First-principles data

According to GGA-PBE, a free-standing 2D crystal of In₂SeS (remark: without LO-TO splitting) has a highest zone-center phonon of 263 cm⁻¹. According to GGA-PBEsol, Li₆NBr₃ [Fm-3m] (pressurized to 12 GPa) (remark: without LO-TO splitting) has a highest zone-center phonon of 842 cm⁻¹. At the PET-OMat-S (machine-learned potential) level, nickeline (NiAs) [P63/mmc] (at 2.5 GPa) (remark: without LO-TO splitting) shows a highest zone-center phonon of 283 cm⁻¹. At the GFN1-xTB (tight binding) level, HfIn3N4 [Pm-3m] (remark: without LO-TO splitting) shows a highest zone-center phonon of 310 cm⁻¹. At the LDA level, perovskite CdCsF₃ (remark: without LO-TO splitting) shows a highest zone-center phonon of 422 cm⁻¹. Measurements on unstrained NiS (R3m) find a highest zone-centre phonon of 370 cm⁻¹ (Raman). At the LDA level, α-NiS [P63/mmc] (-2.4% biaxial strain in the (0001) plane) (remark: without LO-TO splitting) shows a highest zone-center phonon of 315 cm⁻¹. According to GFN1-xTB (tight binding), Mo₃WS₈ [Imm2] (remark: doubtful: it relaxed to a cell whose proportions differ from the given one's by over 8%; without LO-TO splitting) has a highest zone-center phonon of 429 cm⁻¹. At the PET-OMat-S (machine-learned potential) level, SrHfC4 [C2/m] (remark: without LO-TO splitting) shows a highest zone-center phonon of 1589 cm⁻¹. According to MACE-MPA-0 (machine-learned potential), Al₃Li₂La [P6/mmm] (remark: without LO-TO splitting) has a highest zone-center phonon of 468 cm⁻¹. According to MACE-MPA-0 (machine-learned potential), SnGeO4 [Cmmm] (+1.8% shear strain between [001] and [010]) (remark: without LO-TO splitting) has a highest zone-center phonon of 733 cm⁻¹. In the lab, unstrained HgSe (F-43m) shows a highest zone-centre phonon of 133 cm⁻¹ (90 K, Raman scattering). At the LDA level, zinc-blende HgSe [F-43m] (+2.4% biaxial strain in the (111) plane, other dimensions held) (remark: without LO-TO splitting) shows a highest zone-center phonon of 125 cm⁻¹. According to LDA, ZnMgO₂ [P3m1] (shear strain of +4.5% between the [1-100] and [11-20] directions) (remark: doubtful; without LO-TO splitting) has a highest zone-center phonon of 566 cm⁻¹. At the PET-OMat-S (machine-learned potential) level, Pt₃FePd₄ [I4/mmm] (remark: without LO-TO splitting) shows a highest zone-center phonon of 219 cm⁻¹. According to PET-OMAD-S+D3(BJ) (machine-learned potential), Y2ScInN4 [I4/mmm] (-1% biaxial strain in the (110) plane) (remark: without LO-TO splitting) has a highest zone-center phonon of 571 cm⁻¹. At the GGA-PBEsol level, SnCs₂Br₄Cl₂ [I4/mmm] (remark: without LO-TO splitting) shows a highest zone-center phonon of 279 cm⁻¹. At the LDA level, Ge₂SSe [Pmm2] (remark: without LO-TO splitting) shows a highest zone-center phonon of 207 cm⁻¹. At the PET-MAD-S 1.6 (machine-learned potential) level, InSrRbP₂ [P-4m2] (remark: without LO-TO splitting) shows a highest zone-center phonon of 281 cm⁻¹. According to GGA-PBE, LiSbSe₂ [Cm] (remark: without LO-TO splitting) has a highest zone-center phonon of 219 cm⁻¹. According to PET-OMat-S (machine-learned potential), beta1-Ni₃Si (remark: without LO-TO splitting) has a highest zone-center phonon of 319 cm⁻¹. According to vdW-DF-C09, Zn₂MgO₃ [I-4m2] (biaxial ε∥ = +2.4%, (001) plane) (remark: without LO-TO splitting) has a highest zone-center phonon of 571 cm⁻¹. According to PET-OMat-S (machine-learned potential), Pb₂SiGe₃ [Cm] (remark: without LO-TO splitting) has a highest zone-center phonon of 331 cm⁻¹. According to r²SCAN, Ge₃Si [C2/m] (uniaxial [001] strain of +3%) (remark: without LO-TO splitting) has a highest zone-center phonon of 460 cm⁻¹. According to PET-OMat-S (machine-learned potential), MoAl2 [I4/mmm] (remark: without LO-TO splitting) has a highest zone-center phonon of 335 cm⁻¹. In experiments on unstrained BeO (bromellite, P63mc), the highest zone-centre phonon is 1097 cm⁻¹ (Raman). According to GGA-PBEsol, wurtzite BeO [P6₃mc] (uniaxial [0001] strain of -1.5%) (remark: without LO-TO splitting) has a highest zone-center phonon of 877 cm⁻¹.